Calculations on Cu3Ni (R-3m) with PBEsol+DMFT yield a largest lasting moment of a d shell in the paramagnet of 0.195 μB, a largest instantaneous moment of a d shell of 0.993 μB and a mass enhancement of the quasiparticles of 1.599.
With hybrid DFT (HSE06), we obtain for Ag substituting for Ir (site 2 of 2) in MoIr2 (Pnma) (1 in 16) a substitution energy of 2.74 eV.
Calculations on W2SeTe3 (Cm) with MVS yield a hole mass (harmonic mean over directions) of 1.034 m_e.
Calculations on Pb substituting for Sr in SrSeO4 (P21/c) (1 in 4) with hybrid DFT (HSE06) yield a lattice constant a of 6.939 Å, a lattice constant b of 7.418 Å, a lattice constant c of 8.709 Å, a mean distance from the doped site to its 9 nearest neighbours of 2.734 Å and a change in volume per atom of 1.151 %.
Calculations on RbKSc2As2O (I4mm) with DFT (PBEsol) yield a shear modulus (Hill average) of 25.73 GPa, a Young's modulus (Hill average) of 62.24 GPa, an elastic constant C11 of 114.2 GPa, an elastic constant C12 of 47.50 GPa, an elastic constant C13 of 11.33 GPa and an elastic constant C33 of 31.48 GPa.
With SCAN+rVV10, we obtain for Na substituting for Ca in CaSrGe (F-43m) (site fraction 1/8) (remark: doubtful) a net spin moment of the cell of 1 μB.
With hybrid DFT (HSE06), we obtain for an Ir2SrSi2(100) slab (P4/nmm) (4.1 Å thick) (remark: doubtful: it includes the strain energy of another functional's geometry) a surface energy of 1.35 J/m².
Calculations on La2Rh2Ga (Cmce) with hybrid DFT (HSE06) yield a calculated band gap of 0.00 eV.
Calculations on CuIr2Nb (I4/mmm) with vdW-DF3-opt1 (remark: doubtful: it includes the strain energy of another functional's geometry) yield a formation energy of -0.39 eV per atom.
With MACE-MPA-0+D3(BJ) (machine-learned potential), we obtain for Ti2Pt2S6TeSe (P1) a volume of 19.7 Å³ per atom.
With PBEsol+D3, we obtain for Ga2InAl5P2As6 (Cm) (remark: doubtful: it includes the strain energy of another functional's geometry) a formation energy of -0.40 eV per atom.
Calculations on a free-standing 2D crystal of SnTeS4 (P2/m) (1 monolayer) with HSE12s yield a calculated band gap of 1.32 eV.
With SCAN+rVV10, we obtain for a (001) film of Fe4Zn3 (about 10 Å thick ({100} on the underlying cubic axes), with Ag for the outermost Zn) a net magnetic moment of 1.52 μB per atom.
Measurements on TiSrO3 (I4/mcm) find an electron mass of 1.5 m_e (single crystal, quantum oscillations). With hybrid DFT (HSE06), we obtain for antiferrodistortive TiSrO3 a mean electron effective mass of 0.57 electron masses.
With rMS-RPBEl, we obtain for Sn4Cu11Ni (Pmm2) a density of states within about 0.4 eV of the Fermi level of 0.302 states/eV per atom.
Calculations on the (10-10) surface of LiIrF6 (R-3) (4.5 Å film) with hybrid DFT (HSE06) yield a calculated band gap of 1.61 eV.